Computed values

Q: What does DFT (PBEsol) give for trigonal SrMgAg2Si2 in P-3m1?
A: The elastic constant C33 is 89.58 GPa, the elastic constant C44 is 30.40 GPa, the Drude plasma energy (mean over directions) is 4.757 eV, the Drude plasma energy (in the basal plane) is 4.998 eV, the Drude plasma energy (along c) is 4.234 eV and the resistivity times mean free path, ρλ (mean over directions) is 15.15 10⁻¹⁶ Ω m².

Task: estimate the DFT (PBEsol) result for Ba2InO3Br in P4/nmm.
Answer: lowest optical phonon at the zone centre (negative if imaginary) 37.38 cm⁻¹, mean electronic relative permittivity 4.450 and long-wavelength refractive index (mean over directions) 2.110

Q: What does r2SCAN meta-GGA give for Fr3HCl2 in P-3m1?
A: The static permittivity is 6.9.

Task: estimate the MS1 result for MgCaRh2Ge2 in P4mm.
Answer: density of states within about 0.2 eV of the Fermi level 0.415 states/eV per atom

Task: estimate the TM result for Nb4SnC2P in P-6m2.
Answer: energy of formation -0.77 eV per atom

Task: estimate the MS2 result for GaIn4As3P2 in R3m (at 1 GPa).
Answer: computed smallest direct gap 0.179 eV

Q: What does r2SCAN+D3(BJ) give for orthorhombic InNbO4 (indium niobate) in Pnc2 (+2.4% biaxial strain in the (001) plane)?
A: The static permittivity is 21.5.

Q: What does r2SCAN+D3(BJ) give for trigonal selenium (-1% biaxial strain in the (10-10) plane)?
A: The lowest optical phonon at the zone centre (negative if imaginary) is 108.1 cm⁻¹, the mean lattice thermal conductivity at 300 K is 1.936 W/(m K), the lattice thermal conductivity across the c axis at 300 K is 0.809 W/(m K), the lattice thermal conductivity along the c axis at 300 K is 4.189 W/(m K) and the mean lattice thermal conductivity at 300 K with a single isotope of each element is 1.969 W/(m K).
As measured, unstrained Se (A8, P3121) has a thermal conductivity of 4.52 W/(m K) (along c). As measured, unstrained Se (gray, P3121) has a thermal conductivity of 1.31 W/(m K) (in the basal plane, 300 K). As measured, unstrained Se (hexagonal, P3121) has a thermal conductivity of 0.02 W/(cm K), or 2 W/(m K) (300 K).

Q: What does DFT-LDA give for tetragonal Sc5Co4Pd in P4/mmm (remark: doubtful: it includes the strain energy of another functional's geometry)?
A: The energy of formation is -0.51 eV per atom.

Q: What does r2SCAN meta-GGA give for cubic CdLu3N in Pm-3m?
A: The energy of formation is -1.01 eV per atom.

Task: estimate the DFT (PBEsol) result for rhombohedral BiOF (bismuth oxyfluoride) in R-3m (remark: without LO-TO splitting).
Answer: top optical phonon 477 cm⁻¹

Task: estimate the DFT-LDA result for cubic TiO2 (titanium dioxide) in Pa-3 (on the lattice of GeO2).
Answer: computed band gap 1.47 eV
Measurements on unstrained TiO2 (phase not stated) find a band gap of 3.03 eV (0 K).

Task: estimate the LAK result for cubic perovskite BaMoO3 (+0.5% uniaxial strain along [001]).
Answer: volume 13.7 Å³ per atom

Q: What does PET-OMat-S (machine-learned potential) give for tetragonal Ru2AgGa4 in I4/mmm?
A: The lowest optical phonon at the zone centre (negative if imaginary) is 52.20 cm⁻¹.

Q: What does DFT (PBEsol) give for NaCl-type gallium telluride (+0.75% biaxial strain in the (001) plane)?
A: The density of states within about 0.2 eV of the Fermi level is 0.394 states/eV per atom, the mean Fermi velocity is 11.53 10⁵ m/s, the energy relative to the unstrained cell is 0.716 meV/atom and the mean in-plane stress, positive in tension is 0.791 GPa.

Task: estimate the r2SCAN meta-GGA result for ThSi2-type YSi2 in I41/amd (-3% uniaxial strain along [100]).
Answer: density of states within about 0.2 eV of the Fermi level 0.358 states/eV per atom and uniaxial stress, positive in tension -2.161 GPa

Q: What does r2SCAN meta-GGA give for tetragonal ordered Mg0.5Hg0.5Te in P-4m2 (remark: doubtful: two programs disagree under PBEsol)?
A: The lattice thermal conductivity along the c axis at 300 K is 1.290 W/(m K).

Q: What does HISS give for hexagonal Lu3ScB8 in P6/mmm?
A: The elastic constant C33 is 404.2 GPa, the elastic constant C44 is 196.9 GPa, the energy of mixing from ScB2 and LuB2 in the P6/mmm structure is 8.082 meV/atom, the Poisson's ratio (Hill average) is 0.112, the longitudinal speed of sound in a polycrystal is 7.438 km/s and the transverse speed of sound in a polycrystal is 4.918 km/s.

Task: estimate the r2SCAN meta-GGA result for tetragonal MoVIr2 in P4/mmm.
Answer: computed band gap 0.00 eV

Task: estimate the r2SCAN+D4 result for anticotunnite lithium oxide (-1% uniaxial strain along [010]).
Answer: energy relative to the unstrained cell 0.400 meV/atom and uniaxial stress, positive in tension -1.727 GPa

Task: estimate the DFT (PBEsol) result for tetragonal scheelite BiVO4 in I41/a (-2% biaxial strain in the (001) plane).
Answer: volume 12.4 Å³ per atom
As measured, unstrained BiVO4 (Pbcn) has a volume of 13.51 Å³/atom (diffraction).

Q: What does r2SCAN meta-GGA give for rhombohedral BaPdAg2 in R-3m?
A: The lattice constant a is 4.683 Å, the lattice constant c is 16.45 Å, the density is 7.327 g/cm³ and the mean distance to the nearest neighbour is 2.867 Å.

Q: What does PET-OMat-S (machine-learned potential) give for Ta3W2Nb in P4/mmm?
A: The shear modulus (Hill average) is 47.82 GPa, the Young's modulus (Hill average) is 133.4 GPa, the elastic constant C11 is 294.0 GPa, the elastic constant C12 is 176.7 GPa, the elastic constant C13 is 168.0 GPa and the elastic constant C33 is 286.5 GPa.

Q: What does PET-OMat-S (machine-learned potential) give for rhombohedral ordered In0.4Al0.6P0.8Sb0.2 in R3m (+2% biaxial strain in the (11-20) plane, other dimensions held)?
A: The energy relative to the unstrained cell is 9.098 meV/atom and the mean in-plane stress, positive in tension is 2.821 GPa.

Q: What does rVV10 give for monoclinic ordered Zr0.5Ti0.5S3 in Pm (+1.8% shear strain between [010] and [001])?
A: The energy relative to the unstrained cell is 0.380 meV/atom and the shear stress is 0.333 GPa.

Task: estimate the DFT (PBEsol) result for W2GeP in P4mm.
Answer: elastic constant C13 145.4 GPa, elastic constant C33 365.7 GPa, elastic constant C44 167.1 GPa, Poisson's ratio (Hill average) 0.227, longitudinal speed of sound in a polycrystal 5.676 km/s and transverse speed of sound in a polycrystal 3.373 km/s

Q: What does HSE12s give for tetragonal NiPdZn2As2 in P-4m2 (-1.5% uniaxial strain along [100])?
A: The volume is 16.0 Å³ per atom.

Task: estimate the DFT (PBEsol) result for hexagonal CsCaP in P-62m.
Answer: volume 31.4 Å³ per atom

Q: What does DFT (PBEsol) give for orthorhombic Cd3STe2 in Cmc21?
A: The lowest optical phonon at the zone centre (negative if imaginary) is 30.48 cm⁻¹, the mean lattice thermal conductivity at 300 K is 3.830 W/(m K) and the mean lattice thermal conductivity at 300 K with a single isotope of each element is 3.874 W/(m K).

Task: estimate the r2SCAN meta-GGA result for tetragonal ordered In0.5Ga0.5Te in I4/mcm (-1.5% uniaxial strain along [100], other dimensions held).
Answer: energy relative to the unstrained cell 1.125 meV/atom and uniaxial stress, positive in tension -0.589 GPa

Task: estimate the r2SCAN+D3(BJ) result for trigonal Ca2In2S5 in P-3m1.
Answer: energy of formation -1.58 eV per atom

Task: estimate the PET-OMat-S (machine-learned potential) result for CuSiP2 in P-4m2.
Answer: elastic constant C44 56.89 GPa, Poisson's ratio (Hill average) 0.311, longitudinal speed of sound in a polycrystal 6.389 km/s, transverse speed of sound in a polycrystal 3.348 km/s and elastic Debye temperature 425.9 K